First-principles data

crystal & space group & system & functional & result & lab value \\
\hline
SnGe$_{3}$Se$_{4}$ & Pm, monoclinic & - & HSE06@PBE & theoretical smallest direct gap 1.185 eV & - \\
Mo$_{2}$W$_{2}$Ge$_{3}$Si$_{5}$ & Pm, monoclinic & - & SCAN & density of states within about 0.4 eV of the Fermi level 0.122 states/eV per atom & - \\
TiZrV$_{2}$S$_{8}$ & - & sheet & DFT (PBEsol) & density of states within about 0.2 eV of the Fermi level 0.533 states/eV per atom; spin polarisation near the Fermi level 72.28 %; largest spin moment on one atom 0.902 μB & - \\
ZrTi3S8 & C222 & -1% biaxial strain in the (001) plane & DFT (PBE) & density of states within about 0.4 eV of the Fermi level 0.218 states/eV per atom; energy relative to the unstrained cell 1.155 meV/atom; mean in-plane stress, positive in tension -0.727 GPa & - \\
InAg$_{6}$Si & P4/mmm, tetragonal & - & DFT (PBEsol) & density of states within about 0.2 eV of the Fermi level 0.272 states/eV per atom & - \\
NbTaAg$_{2}$S$_{6}$ & Pmc2$_{1}$, orthorhombic & - & DFT (PBE) & formation energy -0.63 eV per atom & - \\
Au & Im$\bar{3}$m, cubic & - & PET-OMAD-S (machine-learned potential) & volume 17.0 Å³ per atom & Au (Fm-3m): volume 16.96 Å³/atom (diffraction) \\
Sr3TeO6 & R-3 & - & DFT (r2SCAN) & hole mass (harmonic mean over directions) 2.099 m_e & - \\